First-principles data

r2SCAN run on Ti2Nb5 (space group R-3m) finished: average volume per atom = 17.7 Å³ per atom
LDA run on ordered Al0.5In0.5S (space group R3m, rhombohedral) finished: average volume per atom = 19.0 Å³ per atom
SevenNet-l3i5 (machine-learned potential) run on Au2Sc3Zn (space group P4/mmm, tetragonal) finished: average volume per atom = 19.7 Å³ per atom
HSE06+D3(BJ) run on C8H10N2 (space group P21/c), at 2 GPa finished: average volume per atom = 7.8 Å³ per atom [experiment: C8H10N2 (P21/c) at ambient pressure: volume 9.35 Å³/atom (295 K, diffraction)]
r2SCAN+D3(BJ) run on S2Se2Te2W3 (space group P3m1, trigonal), -1% biaxial strain in the (0001) plane finished: average volume per atom = 21.4 Å³ per atom
HSE06 run on Ba3EuO10Ti4 (space group I4/mmm, tetragonal) finished: average volume per atom = 14.0 Å³ per atom
r2SCAN+SOC run on Nb3Pt2Ti3 (space group Pmm2, orthorhombic) finished: average volume per atom = 16.5 Å³ per atom
HSE06 run on Cd2Hg2STe3 (space group P1, triclinic), -1% uniaxial strain along [001] finished: average volume per atom = 32.7 Å³ per atom
MACE-MPA-0+D3(BJ) (machine-learned potential) run on C6H7NO3 (space group P2_1/m, monoclinic) finished: average volume per atom = 10.0 Å³ per atom [experiment: volume 9.54 Å³/atom (200 K, diffraction)]
r2SCAN run on AlY4Zn2 (space group R-3m, rhombohedral) finished: average volume per atom = 25.1 Å³ per atom
HSE06 run on H3LiNa2O3W (space group R3, rhombohedral) finished: average volume per atom = 12.5 Å³ per atom
MACE-MPA-0 (machine-learned potential) run on Mo8Ta (space group I4/mmm, tetragonal) finished: average volume per atom = 16.0 Å³ per atom
TM run on PuSb (space group Pm-3m) finished: average volume per atom = 25.5 Å³ per atom [experiment: PuSb (Fm-3m): volume 30.39 Å³/atom (diffraction)]
MACE-MPA-0 (machine-learned potential) run on Al6As6GaN (space group Cm, monoclinic) finished: average volume per atom = 21.2 Å³ per atom
r2SCAN+D3(BJ) run on N (space group Immm, orthorhombic), at 6 GPa finished: average volume per atom = 13.2 Å³ per atom
SevenNet-l3i5 (machine-learned potential) run on AgCu (space group P4/mmm, tetragonal) finished: average volume per atom = 15.0 Å³ per atom